Computed values

r2SCAN run on SrZnS₂ (space group P4/mbm) finished: volume per atom = 24.2 Å3/atom
r2SCAN run on Cs2C2 (space group P-62m) finished: volume per atom = 31.9 Å3/atom
r2SCAN+rVV10 run on LaTiSbS6 (space group Pmc21) finished: volume per atom = 22.3 Å3/atom
r2SCAN run on CaF₂ (space group P4/nmm) finished: volume per atom = 12.7 Å3/atom; vs expt.: CaF2 (Fm-3m): volume 13.59 Å³/atom (diffraction)
r2SCAN+rVV10 run on YAu₃S₃ (space group C2/c) finished: volume per atom = 22.2 Å3/atom
r2SCAN+rVV10 run on RhO(OH) (space group R3m) finished: volume per atom = 9.2 Å3/atom
r2SCAN+rVV10 run on Ti3Cu3Sb4 (space group P21/c) finished: volume per atom = 18.6 Å3/atom
r2SCAN+U+rVV10 run on Bi₂Co₂O₅ (space group Ima2) finished: volume per atom = 14.0 Å3/atom
r2SCAN+U+rVV10 run on VMoF8 (space group P21/c) finished: volume per atom = 12.7 Å3/atom
r2SCAN run on BaBi (space group P6₃/mmc) finished: volume per atom = 45.6 Å3/atom
r2SCAN+rVV10 run on TiO₂(CO₂) (space group P1̄) finished: volume per atom = 13.3 Å3/atom
revTPSS run on LaIrSi (space group P2₁3) finished: volume per atom = 21.6 Å3/atom; vs expt.: volume 21.47 Å³/atom (diffraction)
HSE06 run on BaCuGaP₂ (space group Imma) finished: volume per atom = 20.8 Å3/atom
r2SCAN run on Sc₃B₄C (space group R3̄m) finished: volume per atom = 10.8 Å3/atom
HSE06 run on ZnNiO2 (space group I41/amd) finished: volume per atom = 9.4 Å3/atom
r2SCAN+U run on Ni2Sc2O5 (space group P-3) finished: volume per atom = 10.7 Å3/atom
r2SCAN run on Zr₃BN₅ (space group P2₁/m) finished: volume per atom = 11.8 Å3/atom
r2SCAN run on Tl₅Gd₃O₁₂ (space group R3̄) finished: volume per atom = 15.3 Å3/atom
r2SCAN run on FeCr₂TiTe₆ (space group P3̄1m) finished: volume per atom = 25.1 Å3/atom
PBEsol run on Ni₂Pd₄In (space group Cmmm) finished: volume per atom = 14.0 Å3/atom
r2SCAN run on TaW₂Ge (space group P4/nmm) finished: volume per atom = 16.0 Å3/atom
r2SCAN run on ThCoSn (space group P4/nmm) finished: volume per atom = 23.4 Å3/atom
r2SCAN run on Ta₂PtSn₃ (space group P3̄m1) finished: volume per atom = 23.4 Å3/atom
r2SCAN run on Pt₃Ge₂ (space group Pnma) finished: volume per atom = 17.2 Å3/atom